First-principles data

According to r2SCAN meta-GGA, Dy2InGe2 in P4/mbm has a volume of 22.5 Å³/atom. Experiment gives Dy2InGe2 (P4/mbm) a volume of 22.20 Å³/atom (120 K, diffraction).

At the r2SCAN meta-GGA level, TmCuGa in Imm2 shows a volume of 18.0 Å³/atom.

According to r2SCAN+rVV10, HfTiCdN in P3̄m1 (nonmagnetic calculation) has a volume of 15.4 Å³/atom.

At the r2SCAN meta-GGA level, Sc₅GaS₄ in I4/m shows a volume of 18.4 Å³/atom.

At the r2SCAN meta-GGA level, antiperovskite Er₃InN shows a volume of 21.2 Å³/atom. When it is measured, the volume is 21.25 Å³/atom (diffraction).

At the r2SCAN+rVV10 level, tetragonal ZnF₂ shows a volume of 11.4 Å³/atom. In the lab, it shows a volume of 11.56 Å³/atom (293 K, diffraction).

At the r2SCAN+D4 level, YAl₇C₃₂N₁₆H₃₂Br₂₄ in C2 shows a volume of 15.8 Å³/atom.

According to r2SCAN meta-GGA, AgCd in Pm-3m has a volume of 18.7 Å³/atom. In experiments on it, the volume is 18.46 Å³/atom (diffraction).

According to r2SCAN+rVV10, BaZnBi₂ in I4/mmm has a volume of 31.8 Å³/atom.

At the r2SCAN meta-GGA level, Ni₇Ge in Fm3̄m shows a volume of 10.8 Å³/atom.

According to r2SCAN+rVV10, vacancy-ordered double perovskite K₂TiCl₆ has a volume of 25.2 Å³/atom. Experiment gives K2TiCl6 (Fm-3m) a volume of 26.08 Å³/atom (diffraction).

According to r2SCAN meta-GGA, PbGa₈Si₇O₂₈ in P1 has a volume of 11.4 Å³/atom.